{"formula": "cubic Ba₂ZrPbO₆", "sg": "Fm3̄m", "case": "(001) biaxial strain, ε = -1%", "xc": "PBEsol", "E_strain [meV/atom]": 3.034, "mean in-plane normal stress in the tension-positive convention [GPa]": -3.224}
{"formula": "tetragonal BaMnSb₂", "sg": "I4/mmm", "case": "at 1 GPa", "xc": "WC", "largest atomic spin magnetic moment [μ_B]": 3.786, "experimental value": "BaMnSb2 (I4/mmm): ordered moment 3.95 μB (for Mn, at 4 K, by neutron diffraction, on a single crystal)"}
{"formula": "Rb4STe", "sg": "R-3m", "xc": "LDA", "calculated VBM–CBM gap [eV]": 1.72}
{"formula": "monoclinic Ir₂PtCuAl₄", "sg": "Pm", "case": "+2% strain along [100], no Poisson relaxation", "xc": "PBE", "electronic DOS in a window of about ±0.2 eV centered on the Fermi energy [states/eV per atom]": 0.463, "E_strain [meV/atom]": 4.489, "σ (uniaxial, tension positive) [GPa]": 4.835}
{"formula": "SnSi2GeS8", "sg": "P2", "xc": "PBEsol", "crystallographic density Dx [g/cc]": 2.542, "average nearest-neighbor distance ⟨dNN⟩ [angstrom]": 2.179, "cell parameter a [angstrom]": 5.877, "b lattice parameter [angstrom]": 8.635, "unit cell dimension c [angstrom]": 6.488, "interaxial angle β in the conventional cell [degrees]": 90.31}
{"formula": "CuAlO2", "sg": "P4mm", "xc": "PBE", "enthalpy of formation [eV per atom]": -1.27}
{"formula": "HfSnS4", "sg": "P-4m2", "case": "at 1.5 GPa", "xc": "PBEsol", "atomic volume [Å^3/atom]": 20.4}
{"formula": "monoclinic Ni₂Pt₂GeSi₃", "sg": "Pm", "case": "at 5 GPa", "xc": "PBEsol", "cell parameter a [angstrom]": 5.816, "b lattice parameter [angstrom]": 3.471, "unit cell dimension c [angstrom]": 10.61, "crystallographic density Dx [g/cc]": 10.30, "average nearest-neighbor distance ⟨dNN⟩ [angstrom]": 2.337, "shortest center-to-vertex distance in the Ni coordination polyhedron [angstrom]": 2.251}
{"formula": "layered hexagonal scandium(III) nitride", "case": "from an initial WZ structure", "xc": "PBE", "Debye temperature derived from elastic moduli [K]": 614.2, "experimental value": "ScN (Fm-3m): Debye temperature 721 K"}
{"formula": "Ti2CdPb", "sg": "Imma", "xc": "PBE", "atomic volume [Å^3/atom]": 19.8}
{"formula": "monoclinic TiWAl₆", "sg": "C2/m", "xc": "EAM (force field)", "remark": "doubtful: it relaxed to a cell whose proportions differ from the given one's by over 8%", "Hill-averaged shear modulus GH [GPa]": 25.58, "E_VRH [GPa]": 69.46, "Poisson's ratio from the Hill-averaged bulk and shear moduli": 0.358, "polycrystalline P-wave velocity [km s⁻¹]": 4.877, "polycrystalline transverse sound velocity [km s⁻¹]": 2.295, "Debye temperature derived from elastic moduli [K]": 300.1}
{"formula": "GeHfCSn", "sg": "R3m", "case": "at 2 GPa", "xc": "PBEsol", "atomic volume [Å^3/atom]": 20.1}
{"formula": "Au", "sg": "Fm-3m", "xc": "PBEsol", "elastic constant C44 [GPa]": 38.04, "Poisson's ratio from the Hill-averaged bulk and shear moduli": 0.430, "polycrystalline P-wave velocity [km s⁻¹]": 3.320, "polycrystalline transverse sound velocity [km s⁻¹]": 1.161, "Debye temperature derived from elastic moduli [K]": 152.0, "experimental value": "C44 42.4 GPa (cubic, single crystal, 298 K, adiabatic), Poisson's ratio 0.44 (fcc), longitudinal speed of sound 3240 m/s (293 K, hard-drawn), transverse speed of sound 1.2 km/s (approximate), Debye temperature 165 K (fcc)"}
{"formula": "trigonal Sn₃SiC₂", "sg": "P3m1", "case": "(0001) biaxial strain, ε = +1.2%", "xc": "r2SCAN+rVV10", "atomic volume [Å^3/atom]": 19.2}
{"formula": "SrAg4CdO4", "sg": "C2", "xc": "r2SCAN+rVV10", "electron effective mass m* [m_0]": 0.51}
{"formula": "cubic Sn₅C₃", "sg": "P4̄3m", "xc": "PBE", "atomic volume [Å^3/atom]": 20.9}
{"formula": "Ag3Sb", "sg": "Pmm2", "case": "+2% biaxial strain in the (100) plane, other dimensions held", "xc": "PW91", "electronic DOS in a window of about ±0.2 eV centered on the Fermi energy [states/eV per atom]": 0.321}
{"formula": "orthorhombic Pd₃Nb₂S₈", "sg": "Pbam", "xc": "PBE", "atomic volume [Å^3/atom]": 21.5}
{"formula": "Ba3ZrSn2O9", "sg": "Cmmm", "case": "on the lattice of Ba3ZrTi2O9", "xc": "PBE", "electron effective mass m* [m_0]": 0.31}
{"formula": "tetragonal CdMn₄P₄S", "sg": "I4/mmm", "xc": "MACE-MPA-0 (machine-learned potential)", "remark": "without LO-TO splitting", "ω_max(Γ) [cm^-1]": 369}
{"formula": "LaScAl2O6", "sg": "P4/mmm", "xc": "MACE-MPA-0 (machine-learned potential)", "atomic volume [Å^3/atom]": 10.4}
{"formula": "trigonal W₄Se₇Te", "sg": "P3m1", "case": "(0001) biaxial strain, ε = -3%", "xc": "PBE+D3(BJ)", "directionally averaged hole effective mass (harmonic mean) [m_0]": 0.831, "E_strain [meV/atom]": 27.75, "mean in-plane normal stress in the tension-positive convention [GPa]": -7.610}
{"formula": "orthorhombic BaSrHfTiO₆", "sg": "Pmmm", "case": "-1.5% uniaxial strain parallel to [001]", "xc": "MACE-MPA-0 (machine-learned potential)", "E_strain [meV/atom]": 2.498, "σ (uniaxial, tension positive) [GPa]": -3.954}
{"formula": "monoclinic Ta₃NbAs₃P", "sg": "C2", "case": "(001) biaxial strain, ε = +0.8%", "xc": "PBE", "E_strain [meV/atom]": 2.652, "mean in-plane normal stress in the tension-positive convention [GPa]": 3.149}